Computed values

According to DFT (PBEsol), Rb₂CoF₄ in #139 (magnetic moments reversed on every other (101) plane) has a V/N of 16.4 Å^3/atom. According to B3LYP, mercury(II) chloride in #164 has a calculated band gap of 3.57 eV. Experimentally, HgCl2 (Pnma) has a band gap of 4.4 eV. At the DFT-LDA level, C₄Cl₄S₃ in #2 (at 2 gigapascals) shows a V/N of 17.0 Å^3/atom. Measurements on C4Cl4S3 (P-1) at ambient pressure find a volume of 21.18 Å³/atom (180 K, diffraction). According to DFT (PBEsol), Nb₃Co₈Ag in #156 (at 12 gigapascals) has a N(E) within ~0.4 eV of EF of 1.213 states/eV per atom, a spin polarization around the Fermi energy of -5.65 % and a largest single-site spin moment (m_max) of 0.475 μB. According to MS1, Ni2CoAl4 in P4/mmm has a net spin moment of 0.20 Bohr magnetons per atom. At the DFT (PBEsol) level, ordered Mg₀.₂₅Zn₀.₇₅Se in #8 (Cm ordering, 42% unlike pairs) shows a V/N of 23.3 Å^3/atom. At the DFT (r2SCAN) level, ordered Mg₀.₅Zn₀.₅Ag₂SiS₄ in #38 shows an effective mass of electrons of 0.24 m₀. At the r²SCAN+SOC level, Ga₃AlPBi₃ in #25 shows an enthalpy of formation of -0.07 eV atom⁻¹. At the DFT-LDA level, ordered Pb₂CdO₂Br₀.₅Cl₁.₅ in #1 (+1.5% (010) biaxial strain, out-of-plane dimension fixed) shows an effective mass of electrons of 0.46 m₀. According to PET-MAD-S 1.6 (machine-learned potential), Rb₂Cd₂PBi in #99 has a GH of 14.36 GPa, a VRH-averaged elastic modulus E of 35.64 GPa, a C11 of 51.03 GPa, a C12 of 8.37 GPa, a C13 of 13.73 GPa and a C33 of 34.28 GPa. At the rVV10 level, C₆H₂B₂Cl₂Se₄ in #2 shows a V/N of 18.7 Å^3/atom. According to DFT (r2SCAN), ordered Sr₀.₇₅Ca₀.₂₅Ag₂ in #5 (at 2 gigapascals) has a V/N of 24.0 Å^3/atom. At the DFT (r2SCAN) level, KTlCdSiS₄ in #23 (remark: doubtful) shows an effective mass of electrons of 0.83 m₀. According to rVV10, C2H4N2Se2 in P21/c has a V/N of 13.5 Å^3/atom. At the TASK level, BaPbTe₂ in #123 shows an effective mass of electrons of 0.19 m₀. At the DFT (r2SCAN) level, La₇YO₁₂ in #6 (-0.8% (001) biaxial strain) shows a calculated minimum direct energy gap of 3.089 eV.